LDA predicts that RTP (RbTiO(PO<sub>4</sub>)) has an orientation-averaged shear modulus G of 57.6 GPa, a polycrystalline Young's modulus E of 143 GPa, an orientation-averaged Poisson's ratio of 0.243, an elastic stiffness coefficient c<sub>11</sub> of 177 GPa, an elastic stiffness coefficient c<sub>12</sub> of 43.8 GPa and an elastic stiffness coefficient c<sub>13</sub> of 49.9 GPa.
evGW0 gives Ag<sub>2</sub>PdO<sub>2</sub> (silver palladium oxide) (space group Immm) (using the r²SCAN-relaxed structure) a calculated E<sub>g</sub>^dir of 1.82 eV.
vdW-DF3-opt2 gives Ruddlesden-Popper Ba<sub>2</sub>ZrS<sub>4</sub> a formation enthalpy of -2.05 eV/atom.
PBE predicts that brannerite-type MgV<sub>2</sub>O<sub>6</sub> (remark: it relaxed far from the starting structure) has a volume of 13.8 Å^3/atom. Experiment gives it a volume of 11.28 Å³/atom (diffraction).
vdW-DF2 gives NaVSi<sub>2</sub>O<sub>6</sub> (space group C2/c) a spin contribution to the V magnetic moment of 1.48 μ_B.
OFR2 gives B20 CoSi (space group P2<sub>1</sub>3) a volume of 10.5 Å^3/atom.
HISS gives chalcopyrite AgAlTe<sub>2</sub> (geometry: r2SCAN-rVV10) a calculated VBM–CBM gap of 2.52 eV. As measured, it has a band gap of 2.27 eV (300 K, room-temperature measurement quoted from Tell et al.).
PBE+D3 gives NaCl-type BaO a static dielectric constant of 84.4. As measured, BaO (Fm-3m) has a static permittivity of 34 (298 K).
HSE06 with spin-orbit coupling gives InI (space group Cmcm) (on the r2SCAN+rVV10 structure) a calculated VBM–CBM gap of 1.37 eV.
r2SCAN+rVV10 predicts that chalcopyrite CuGaSe<sub>2</sub> has an elastic stiffness coefficient c<sub>33</sub> of 99.6 GPa, an elastic stiffness coefficient c<sub>44</sub> of 44.1 GPa and an elastic stiffness coefficient c<sub>66</sub> of 44.6 GPa.
LDA gives BiSbTeSe<sub>2</sub> (space group R3m) a formation enthalpy of -0.27 eV/atom.
B3LYP gives K<sub>2</sub>Si<sub>2</sub>O<sub>5</sub> (space group Cc) (remark: it relaxed far from the starting structure) a volume of 16.0 Å^3/atom. Measurements on it find a volume of 15.15 Å³/atom (150 K, diffraction).
B3LYP gives Na<sub>2</sub>ZnGe<sub>2</sub>S<sub>6</sub> (space group Cc) (remark: it relaxed far from the starting structure) a formation enthalpy of -0.85 eV/atom.
PBEsol gives K2EuSiSe5 (space group P21/c) a formation enthalpy of -1.11 eV/atom.
r2SCAN+rVV10 predicts that Sr(NO<sub>3</sub>)<sub>2</sub> (space group Pa-3) has a static dielectric constant of 5.4. When it is measured, the static permittivity is 5.3 (cubic, single crystal).
HSE06 gives B2 HfRh a spin contribution to the Rh magnetic moment of 0.31 μ_B.